Computed values

Within LDA, molybdenum(III) chloride (R-3c, No. 167) (remark: without LO-TO splitting) is found to have a highest zone-center phonon of 367 cm-1.
KCdSbCl6 (P312, No. 149) (-1% equibiaxial strain in (0001)) was studied in SevenNet-0+D3(BJ) (machine-learned potential) (remark: without LO-TO splitting), where its highest zone-center phonon equals 249 cm-1.
intermetallic LiTaPtZn (F-43m, No. 216) was studied in PET-OMat-S (machine-learned potential) (remark: without LO-TO splitting), where its highest zone-center phonon equals 406 cm-1.
TeBr3 (Cm, No. 8) (at p = 1 GPa) was studied in rVV10 (remark: without LO-TO splitting), where its highest zone-center phonon equals 210 cm-1.
Within PBEsol, Mg2Pb3S5 (magnesium lead sulfide) (R-3m, No. 166) (+2% strain applied along the [1-100] axis) (remark: without LO-TO splitting) is found to have a highest zone-center phonon of 313 cm-1.
Within r2SCAN, Hf8CN (Fm-3m) (remark: without LO-TO splitting) is found to have a highest zone-center phonon of 543 cm-1.
Within r2SCAN, Zn4SSeTe2 (Cm, No. 8) (remark: without LO-TO splitting) is found to have a highest zone-center phonon of 296 cm-1.
TiAlSe (titanium aluminum selenide) (P4/nmm, No. 129) (lattice fixed to that of ZrAlSe) was studied in optPBE-vdW (remark: without LO-TO splitting), where its highest zone-center phonon equals 356 cm-1.
Within CHGNet 0.3.0 (machine-learned potential), CsKH2I4 (I422, No. 97) (at p = 1.5 GPa) (remark: without LO-TO splitting) is found to have a highest zone-center phonon of 320 cm-1.
Within r2SCAN, Mo2GaC MAX phase (P6_3/mmc, No. 194) (+2% equibiaxial strain in (0001)) (remark: without LO-TO splitting) is found to have a highest zone-center phonon of 581 cm-1.
GaAs (P42/mnm) was studied in r2SCAN (remark: without LO-TO splitting), where its highest zone-center phonon equals 282 cm-1. Experiment gives GaAs (F-43m) a highest zone-centre phonon of 269.1 cm⁻¹ (polycrystal, 295 K, micro-Raman).
CaLaPdZn2 (Imm2) (+1.2% biaxial strain in the (100) plane) was studied in r2SCAN (remark: without LO-TO splitting), where its highest zone-center phonon equals 216 cm-1.